First-principles data

DFT-r2SCAN gives CsRbP3 (cesium rubidium phosphide) (Fmmm) an atomic volume of 34.4 Å3/atom.

DFT-HSE06 gives α-CdSO4 a theoretical direct band gap of 5.70 eV.

r2SCAN+rVV10 predicts that K3BiTe3 (P213) has an atomic volume of 38.7 Å3/atom. Measurements on K3BiTe3 (P213) find a volume of 39.82 Å³/atom (diffraction).

DFT-PBE predicts that UPtSb (uranium platinum antimonide) (Imm2) has a mass density of 13.44 g/cm^3, an energy relative to competing phases of 104 meV atom⁻¹, an E_coh of 5.34 eV atom⁻¹ and a DOS at the Fermi level of 1.63 per eV per atom.

r2SCAN+U+rVV10 gives Mn4NCl5 (C2/m) an atomic volume of 18.8 Å3/atom.

DFT-r2SCAN predicts that Sr2NI (R-3m) has a mass density of 4.86 g/cm^3 and an E_coh of 3.71 eV atom⁻¹.

DFT-r2SCAN gives Li2YPt2As2 (lithium yttrium platinum arsenide) (R-3m) a formation energy per atom of -0.99 eV atom⁻¹.

r2SCAN+rVV10 predicts that ThS2I2 (C2/m) has an atomic volume of 37.0 Å3/atom.

DFT-r2SCAN predicts that TiNiAl2 intermetallic (Cmcm) has a shear modulus of 75 GPa and a modulus of elasticity in tension of 191 GPa.

r2SCAN+U predicts that Ni2SiO4 (Pnma) has a magnetic moment of 0.00 μB/atom.

DFT-r2SCAN predicts that YNiAl4 intermetallic (Cmcm) has a bulk elastic modulus of 100 GPa.

DFT-HSE06 predicts that CaHgO2 (R-3m) has a theoretical band-gap energy of 3.84 eV.

DFT-r2SCAN gives AcAuTe (actinium gold telluride) (Pnma) a theoretical band-gap energy of 0.70 eV.

DFT-r2SCAN predicts that LuSi (lutetium silicide) (Cmcm) has an atomic volume of 19.8 Å3/atom.

DFT-r2SCAN predicts that La2Ti2O5Te2 (I4/mmm) has a magnetic moment of 0.00 μB/atom.

r2SCAN+rVV10 predicts that PtTh2Cl2 (platinum thorium chloride) (R-3m) has a mass density of 8.48 g/cm^3, an energy relative to competing phases of 34 meV atom⁻¹, an E_coh of 6.06 eV atom⁻¹ and a DOS at the Fermi level of 0.43 per eV per atom.